DFT results

At the DFT-r2SCAN level, the (110) facet of half-Heusler NaCdAs (9.2 Å thick film) shows an average nearest-neighbor distance of 2.761 Å, a slab thickness d between the centres of the outermost atoms of 7.727 Å and a shortest nearest-neighbor distance of 2.679 Å. According to DFT-PBEsol, the (100) facet of HfRhNiZn (space group I-4m2) (8.1 Å thick film) has a surface energy σ of 2.15 J/m^2. According to DD-r2SCANH, Pb substituting for Sn in ZnSnPAs (space group I212121) (25% Pb) has a calculated widest band gap in the vicinity of the Fermi level of 0.756 eV and a calculated gap between the highest occupied and lowest unoccupied levels of 0.756 eV. According to DFT-r2SCAN, the (11-20) facet of CrTi2MoN4 (space group P3m1) (4.2 Å thick film) (remark: doubtful: it includes the strain energy of another functional's geometry) has a surface energy σ of 2.45 J/m^2. According to r2SCAN+SOC, Sn substituting for Al in ZrNb2Al (space group P4/mmm) (1 in 8) has a ΔE_sub of -0.12 eV. At the MEAM (force field) level, the (11-20) facet of Mn2Fe5Co (space group R3m) (4.8 Å thick film) shows a surface energy σ of 2.07 J/m^2. At the DFT-r2SCAN level, the (100) facet of HfCo2Al5 (space group I4/mmm) (7.9 Å thick film) shows an electronic DOS in a window of about ±0.2 eV centered on the Fermi energy of 0.683 states/eV per atom. According to DFT-PBEsol, a (101) thin film of TaRu5Si4 (approximately 9 Å thick, indexed in the ordered unit cell, with Ir on the outermost Ru sites) has a calculated bandgap energy of 0.00 eV. At the DFT (LDA) level, a Se_S center (6-fold site) in BaMg2S3 (space group Immm) (1 in every 27 substituted) (remark: doubtful: it includes the strain energy of another functional's geometry) shows a ΔE_sub of 0.63 eV. At the DFT-PBEsol level, the (100) facet of perovskite YGaO3 (5.5 Å thick film) shows an ionization energy of 5.79 eV. At the DFT-PBEsol level, Ga3AlN2As2 (space group Cm) shows an electronic DOS in a window of about ±0.4 eV centered on the Fermi energy of 0.140 states/eV per atom. At the MEAM (force field) level, the (100) facet of MoPt4 (space group I4/m) (6.2 Å thick film) shows a surface energy σ of 2.68 J/m^2. According to DFT-r2SCAN, the (001) facet of Hf2Co3Si4 (space group P21/c) (9.6 Å thick film) has an electronic DOS in a window of about ±0.2 eV centered on the Fermi energy of 0.597 states/eV per atom. According to DFT (LDA), Pb4SeTe2S (space group Cmmm) (remark: doubtful: it includes the strain energy of another functional's geometry) has a mixing enthalpy with respect to Cmmm Pb4SeTe3 and Cmmm Pb4SeS3 of 54.88 meV atom⁻¹. At the DFT-r2SCAN level, a neutral O interstitial in Y3ScIr4 (space group P4/mmm) (32-atom cell) shows a largest host-atom relaxation distance of 0.363 Å. At the DFT-PBEsol level, Co2Se3 (space group R-3c) shows an electronic DOS in a window of about ±0.4 eV centered on the Fermi energy of 0.561 states/eV per atom, a G_VRH of 62.42 GPa, an E_Hill of 161.8 GPa, an elastic stiffness coefficient c11 of 229.0 GPa, an elastic stiffness coefficient c12 of 89.47 GPa and an elastic stiffness coefficient c13 of 104.2 GPa. According to DFT-PBEsol, hexagonal CsVCl3 (remark: not the ground state) has an average volume per atom of 25.8 A^3/atom. In experiments on it, the volume is 27.28 Å³/atom (diffraction). At the PET-OMAD-S (machine-learned potential) level, the (100) facet of CaRuRhC2 (space group I-4m2) (7.4 Å thick film) shows a surface energy σ of 1.53 J/m^2. According to WC, a Ta_As^{0} center (next to 4 As, 4 Ta and 1 V) in TaVSi2As2 (space group P4mm) (24-atom host supercell) has an electronic DOS in a window of about ±0.4 eV centered on the Fermi energy of 0.364 states/eV per atom. According to DFT-HSE06, Co substituting for Ga in TlSe-type InGaTe2 (space group I4/mcm) (1 in 8) (remark: doubtful: the moment doesn't fit the electron count, so bands are partly filled on this k-mesh) has a calculated gap between the highest occupied and lowest unoccupied levels of 0.000 eV, a M_tot per cell of 3.25 μ_B and a maximum site-projected spin moment of 2.571 μ_B. According to r2SCAN+SOC, Ti2PtGe2 (space group P4/mbm) has an average volume per atom of 15.7 A^3/atom. At the DFT-PBEsol level, TiSiGe (space group Pm) shows a bulk elastic modulus of 130 GPa. According to DFT-r2SCAN, the (110) facet of MoIr (space group P4/mmm) (9.7 Å thick film) has an electronic DOS in a window of about ±0.2 eV centered on the Fermi energy of 0.884 states/eV per atom. According to DFT-PBEsol, Au4In3Sb (space group Pmm2) has an enthalpy of formation of -0.18 eV/atom.